crystal, symmetry, case, theory, remark, result, expt.
GeSb2Se2Te2, -, sheet, DFT (r2SCAN), -, theoretical band gap 0.4 eV, -
elpasolite Cl6Cs2InNa, -, -, DFT (PBEsol), -, volume 29 Å³ per atom, -
MnP-type FeAs, Pnma, +3% biaxial strain in the (001) plane, DFT (PBE), -, largest spin moment on one atom 1.115 μB, "unstrained FeAs (MnP type, Pnma): ordered moment 0.5 μB (for Fe, double helix magnetic order)"
CsMo2O8Sc, P-3m1, -, CHGNet 0.3.0 (machine-learned potential), -, elastic constant C44 7.73 GPa; Poisson's ratio (Hill average) 0.235; longitudinal speed of sound in a polycrystal 3.141 km/s; transverse speed of sound in a polycrystal 1.848 km/s; elastic Debye temperature 220.2 K, -
InNbO6Sr2, P4/mmm, -, HSE06@PBE, -, theoretical smallest direct gap 3.796 eV, -
La2MnFeO6, P4/mmm, -, DFT (PBE), -, magnetic moment 0.6 μB per atom, -
CoF12K4Pd3, P-1, -, PBE+U, -, formation energy -2.3 eV per atom, -
CaTi2Ga2, P4/nmm, on the lattice of CaTi2Pb2, DFT (PBEsol), -, theoretical band gap 0.0 eV, -
Zr3Si3N8, C2, -, DFT (PBE), -, electron effective mass 0.72 electron masses, -
Hf3Si4Zr, Pm, -, DFT (r2SCAN), -, density 8.984 g/cm³; mean distance to the nearest neighbour 2.581 Å, -
Sc2MnS4, Fd-3m, "+1.6% uniaxial strain along [001], other dimensions held", PW91, -, largest spin moment on one atom 4.511 μB, "unstrained Sc2MnS4 (cubic spinel, Fd-3m): ordered moment 5.27 μB (single crystal, for Mn, 1.38 K, single-crystal neutron diffraction refinement)"
CsF4Ni, P4/n, -, PBE+U, -, formation energy -2.4 eV per atom, -
cubic CsGeI3, Pm-3m, -, DFT-LDA, doubtful: it includes the strain energy of another functional's geometry, formation energy -1.1 eV per atom, -
Ba4O12Sn2TiZr, I4/mmm, -1% biaxial strain in the (100) plane, DFT (PBEsol), -, electron effective mass 0.31 electron masses, -
La2Pd2SnZn, Pc, "+2.4% biaxial strain in the (100) plane, other dimensions held", RPBE, -, density of states within about 0.4 eV of the Fermi level 0.691 states/eV per atom, -
S3W, P6/mmm, -, DFT (PBE), -, volume 28 Å³ per atom, -